According to HSE06, cesium nickel vanadium selenide (Cs$_2$NiVSe$_4$) (C2/c) has a calculated E$_g$ of 1.74 eV.
According to r2SCAN, promethium gadolinium nitride (PmGd$_2$N$_3$) (P$\bar{3}$m1) (remark: 4f levels left out) has a calculated E$_g$ of 0.00 eV.
At the HSE06 level, cesium indium oxide (CsInO) (Cmce) shows a calculated E$_g$ of 0.00 eV.
According to HSE06, Ag(NO3)2 (P21/c, #14) has a calculated E$_g$ of 1.76 eV.
According to GW (G₀W₀@r2SCAN), Na2LiAlH6 (Fm-3m) has a calculated E$_g$ of 5.45 eV.
At the HSE06 level, rubidium tantalum fluoride (Rb$_3$TaF$_7$) (Cm) shows a calculated E$_g$ of 1.87 eV.
According to r2SCAN, Y3Pd (Pnma) has a calculated E$_g$ of 0.00 eV. Measurements on it find a band gap of 0 eV (metallic, no gap).
At the HSE06 level, sodium cadmium iridium oxide (Na$_2$Cd$_2$IrO$_6$) (C2/m) shows a calculated E$_g$ of 1.57 eV.
At the HSE06 level, MnVAsO6 (P-31c) shows a calculated E$_g$ of 1.26 eV.
According to HSE06, CrV2O7 (Pa-3) has a calculated E$_g$ of 1.94 eV.
At the r2SCAN level, strontium copper silicide (SrCuSi$_2$) (Pnma) shows a calculated E$_g$ of 0.00 eV.
According to r2SCAN, Ti12Sb3Te (Pmmm) has a calculated E$_g$ of 0.00 eV.